First-principles data

With r²SCAN, we obtain for BiPb<sub>2</sub>NbO<sub>6</sub> in Amm2 an electron effective mass of 0.58 m_e. With r²SCAN, we obtain for SrPdPO6 in P312 a volume of 12 Å³/atom. Calculations on RbAu<sub>2</sub>PSe<sub>4</sub> in I222 ((001)-plane biaxial strain: +0.75%) with DD-r2SCANH+SOC yield a calculated smallest direct gap of 2.731 eV. With HSE06+D3, we obtain for WSe<sub>2</sub> (tungsten(IV) selenide) in P-6m2 (pressure: 8 GPa) a calculated smallest direct gap of 2.451 eV and a hole mass (harmonic mean over directions) of 0.934 m_e. In the lab, WSe2 (1H monolayer, P63/mmc) shows a hole mass of 0.4 m_e (monolayer, doped, scanning SET compressibility). In the lab, WSe2 (2H, P63/mmc) at ambient pressure shows a smallest direct gap of 1.71 eV (77 K, A exciton transition energy, exciton binding not added).